Simulation summary

According to HISS, bcc SF6 (space group Im-3m, No. 229) (under an applied pressure of 2 GPa) has a computed E_gap of 10.84 eV.
According to N12-SX, chalcostibite CuSbS2 has a computed E_gap of 1.63 eV. Measurements on it find a band gap of 1.4 eV (powder, diffuse reflectance).
At the HISS level, Cd2Hg5Te7 (space group R3m, No. 160) (same cell size and shape as Mg2Hg5Te7) shows a computed E_gap of 0.51 eV.
According to DD-r2SCANH, Li2Ga2S3Se (space group C2) (+4.5% shear strain between [001] and [010]) has a computed E_gap of 4.64 eV.
At the HSE06 hybrid DFT level, KLiZnO2 (space group P3m1, No. 156) shows a computed E_gap of 3.48 eV.
According to HSE06 hybrid DFT, Rh3Sn (space group Pm-3m) has a computed E_gap of 0.00 eV.
At the HSE06 hybrid DFT level, Sr4ZnIn (space group P4/mmm, No. 123) (uniaxial strain ∥ [001]: -2.4%) shows a computed E_gap of 0.00 eV.
According to HSE06 hybrid DFT, Li2InGaSe4 (space group I-4) (at 8 GPa) has a computed E_gap of 3.32 eV.